Computed values

We ran r2SCAN on CaBi2O4 (C2/c) and found that its shear elastic modulus is 21 GPa and its Young's modulus E is 52 GPa.
When LiHf$_{4}$Se$_{8}$ (R-3m) is calculated with r2SCAN+rVV10, the shear elastic modulus is 26 GPa and the Young's modulus E is 65 GPa.
We ran r2SCAN+rVV10 on ScSbSe3 (Pnma) and found that its shear elastic modulus is 19 GPa and its Young's modulus E is 49 GPa.
We ran r2SCAN on Y$_{4}$SnN$_{3}$ (P6$_{3}$/mmc) and found that its shear elastic modulus is 86 GPa and its Young's modulus E is 210 GPa.
We ran r2SCAN+D4 on rhombohedral antimony(III) telluride (R-3m) and found that its shear elastic modulus is 19 GPa and its Young's modulus E is 46 GPa. In experiments on it, the shear modulus is 18 GPa (polycrystal, 300 K, resonant ultrasound) and the Young's modulus is 45 GPa (polycrystal, 300 K, resonant ultrasound).
When Zn2TiON2 (P63mc) is calculated with r2SCAN, the shear elastic modulus is 55 GPa and the Young's modulus E is 149 GPa.
When ScNb3O9 (C2/c) is calculated with r2SCAN, the shear elastic modulus is 11 GPa and the Young's modulus E is 28 GPa.
We ran r2SCAN on RuBe$_{2}$Zn (P4/mmm) and found that its shear elastic modulus is 108 GPa and its Young's modulus E is 271 GPa.